DFT results

Within r2SCAN meta-GGA, ZrW₂ (space group No. 194) is found to have a calculated band gap of 0.00 eV. When ZrW2 (Fd-3m) is measured, the band gap is 0 eV (a metal, no gap).
UIn₃ (space group No. 221) was studied in rVV10 (remark: not the ground state), where its calculated band gap equals 0.00 eV. As measured, it has a band gap of 0 eV (AuCu3 type, a metal, no gap).
Within DFT (PBEsol), LiNbIrIn (space group No. 216) is found to have a lowest zone-center optical phonon frequency (negative if imaginary) of 171.2 1/cm.
SnGeSTe (space group No. 6) (under uniaxial strain of +1.5% in the [010] direction) was studied in HSE06 hybrid DFT, where its calculated lowest direct bandgap equals 1.014 eV and its hole eff. mass (directional harmonic avg.) equals 0.241 mₑ.
CeRuSbO (space group No. 129) (using the CeRuAsO cell parameters) was studied in DFT (PBEsol), where its magnetic moment per atom equals 0.14 Bohr magnetons per atom.
La₂SnBr₂ (space group No. 166) (biaxial ε∥ = +2%, (0001) plane) was studied in mBEEF, where its calculated band gap equals 0.60 eV.
Within PBEsol+DMFT, Ru₅CoNi₂ (space group No. 139) is found to have a largest screened d-shell local moment in the paramagnetic phase of 0.914 μB, a max. instantaneous d moment of 1.676 μB and a quasiparticle mass renormalization of 1.781.
BaFeMnP2 (space group I-4m2) was studied in optB88-vdW (remark: doubtful: it includes the strain energy of another functional's geometry), where its enthalpy of formation equals -0.84 eV atom⁻¹.
Within MACE-MPA-0 (machine-learned potential), Au₄AgGa (space group No. 65) is found to have a volume per atom of 17.8 Å³/atom.
Zr₃ZnP (space group No. 63) was studied in DFT (PBEsol), where its volume per atom equals 19.2 Å³/atom.
Within DFT-LDA, 2H-SiC (space group No. 186) is found to have a Hill shear modulus of 198.3 GPa, an E_Hill of 461.9 GPa, an elastic stiffness coefficient c11 of 531.1 GPa, an elastic stiffness coefficient c12 of 108.7 GPa and an elastic stiffness coefficient c13 of 52.11 GPa. When SiC (hexagonal (α)) is measured, the shear modulus is 192 GPa (ceramic, 293 K, high purity, hot-pressed powder). When SiC (phase not stated) is measured, the Young's modulus is 430 GPa.
H4Pb2CuO4Br2 (space group P4mm) was studied in SevenNet-l3i5 (machine-learned potential) (remark: without LO-TO splitting), where its highest-frequency Γ mode without LO–TO splitting equals 3452 1/cm.
Within HSE06 hybrid DFT, SrCaNI (space group P63mc) is found to have a polycrystalline transverse sound velocity of 2.574 km/s and a θD from elastic constants of 291.5 K.
Ca8Pd5AuZn2 (space group Fmm2) (Fmm2 order with 50% unlike pairs) was studied in r2SCAN meta-GGA, where its near-Fermi-level density of states (DOS, window half-width ≈ 0.4 eV) equals 0.445 states/eV per atom and its energy difference ΔE with respect to the Fmm2 arrangement having 33% dissimilar-atom pairs equals 15.94 meV per atom.
GaAlPSb (space group P3m1) was studied in r2SCAN meta-GGA, where its volume per atom equals 24.7 Å³/atom.
Within PET-OMat-S (machine-learned potential), Zr₃InN (space group No. 221) (under uniaxial strain of -2% in the [001] direction) is found to have a volume per atom of 18.4 Å³/atom.
Within PBEsol+DMFT, Hf₂FePb (space group No. 63) is found to have a largest screened d-shell local moment in the paramagnetic phase of 0.643 μB, a max. instantaneous d moment of 1.825 μB and a quasiparticle mass renormalization of 1.661.
Au₂Se (space group No. 164) was studied in DFT (PBEsol), where its calculated band gap equals 0.00 eV.
Ca₄Bi₄O₈IBr₃ (space group No. 8) was studied in HSE06 hybrid DFT, where its calculated band gap equals 4.17 eV.
Within DFT (PBEsol), Ag₈Al₃Ga₃ (space group No. 6) (ordered, space group Pm, 67% unlike pairs) is found to have a volume per atom of 16.4 Å³/atom.
Within DFT (PBEsol), SrCuInS₃ (space group No. 63) is found to have a calculated lowest direct bandgap of 0.587 eV.
Within EAM (force field), Ag (space group No. 229) (under uniaxial strain of +3.6% in the [001] direction) is found to have a volume per atom of 17.2 Å³/atom. Measurements on unstrained Ag (Fm-3m) find a volume of 17.05 Å³/atom (293 K, diffraction).
Ga4SeS3 (space group Cm) was studied in MGGAC (remark: doubtful), where its electron band mass equals 0.51 mₑ.
ZrW₂HfC₄ (space group No. 12) (using the ZrW₂TiC₄ cell parameters) was studied in BLYP, where its near-Fermi-level density of states (DOS, window half-width ≈ 0.2 eV) equals 0.300 states/eV per atom.